Calculated properties

Ti$_2$AlN [P6$_3$/mmc], +0.5% biaxial strain in the (0001) plane; HSE (remark: without LO-TO splitting); highest optical phonon frequency at Γ: 610 cm^-1
wolframite-type MgWO$_4$ [P2/c]; HSE (remark: without LO-TO splitting); highest optical phonon frequency at Γ: 941 cm^-1; vs observed: highest zone-centre phonon 916.8 cm⁻¹ (wolframite, single crystal, Raman scattering)
MoBiAs [Cmc2$_1$]; PET-MAD-S 1.6 (machine-learned potential) (remark: without LO-TO splitting); highest optical phonon frequency at Γ: 247 cm^-1
SiO$_2$ [P6$_3$22], +2.4% uniaxial strain along [0001]; PET-OMAD-S (machine-learned potential) (remark: without LO-TO splitting); highest optical phonon frequency at Γ: 1190 cm^-1; vs observed: unstrained SiO2 (rutile (stishovite), P42/mnm): highest zone-centre phonon 967 cm⁻¹ (Raman scattering)
Y$_2$AgGa [P4/mmm]; GGA-PBEsol (remark: without LO-TO splitting); highest optical phonon frequency at Γ: 156 cm^-1
CaAuGe [P-6m2], on the lattice of BaAuGe; PET-OMat-S (machine-learned potential) (remark: without LO-TO splitting); highest optical phonon frequency at Γ: 166 cm^-1
Mg$_2$Lu$_2$Zr [I4/mmm]; r²SCAN (remark: without LO-TO splitting); highest optical phonon frequency at Γ: 241 cm^-1
Sc$_4$Au$_3$In [R-3m], at 1.5 GPa; r²SCAN (remark: without LO-TO splitting); highest optical phonon frequency at Γ: 225 cm^-1